Calculated properties

compound & symmetry & system & expt. & theory & remark & result \\
\hline
LiO₃Cl & Pnma, orthorhombic & - & - & DFT (r2SCAN) & - & theoretical band-gap energy 5.36 eV \\
MoVS₂Se₂ & P6̄m2, hexagonal & biaxially strained by +1.2% in the (0001) plane & - & SCAN & - & magnetic moment 0.17 μ_B/atom \\
Ge₂SbBiTe₅ & P3m1, trigonal & - & - & DFT (LDA) & doubtful: it includes the strain energy of another functional's geometry & formation energy -0.07 eV atom⁻¹ \\
3R graphite (C) & - & biaxially strained by +0.75% in the (0001) plane & - & GFN1-xTB (tight binding) & - & minimum optical phonon frequency ω_min at the Γ point (imaginary modes negative) 772.2 cm⁻¹ \\
fcc Co & - & +1.5% [111] uniaxial strain, lateral dimensions fixed & unstrained Co (A1, Fm-3m): band gap 0 eV (metallic, no gap) & DFT (LDA) & - & theoretical band-gap energy 0.00 eV \\
TiGeSiO6 & P2 & -3% uniaxial strain along [010], other dimensions held & - & GLLB-SC & - & theoretical band-gap energy 7.08 eV \\
ordered MoS₁.₂₅Se₀.₇₅ & Cm, monoclinic & biaxially strained by -1.2% in the (100) plane & - & PBE+D3(BJ) & doubtful & effective mass of electrons 0.51 m_0 \\
TiTa₂Nb₃N₆ & P3m1, trigonal & - & - & PET-MAD-S 1.6 (machine-learned potential) & - & G_VRH 217.7 GPa; VRH Young's modulus 511.3 GPa; C11 532.1 GPa; C12 123.6 GPa; C13 89.25 GPa; C33 696.8 GPa \\
Ge₅Si₇ & P3m1, trigonal & biaxially strained by -0.5% in the (101̄0) plane & - & DFT (PBE) & - & cell volume per atom 21.5 Å³ per atom \\
B2 TiPd & - & - & - & DFT (PBEsol) & - & formation energy -0.47 eV atom⁻¹ \\
ordered W₀.₅Mo₀.₅N & P3̄m1, trigonal & uniaxial strain ∥ [0001]: +1% & - & optB88-vdW & - & cell volume per atom 10.3 Å³ per atom \\
BaCaZr₂O₆ & I4̄2m, tetragonal & - & - & DFT (r2SCAN) & doubtful & directionally averaged hole effective mass (harmonic mean) 1.363 m_0 \\
Al₃Si₆N₁₁ & P4bm, tetragonal & - & - & DFT (PBEsol) & doubtful & effective mass of electrons 0.38 m_0 \\
Ta₂O₅ & Pmmn, orthorhombic & - & Ta2O5 (Pmmm): volume 12.73 Å³/atom (diffraction) & MACE-MPA-0+D3(BJ) (machine-learned potential) & - & cell volume per atom 14.1 Å³ per atom \\
La₂RuAlO₆ & I4/m, tetragonal & biaxially strained by -0.5% in the (001) plane & - & DFT (PBEsol) & - & magnetic moment 0.10 μ_B/atom \\
MgGePb₂N₄ & C2, monoclinic & - & - & optB88-vdW & - & D(E) averaged from about 0.4 eV below to about 0.4 eV above EF 0.238 states/eV per atom \\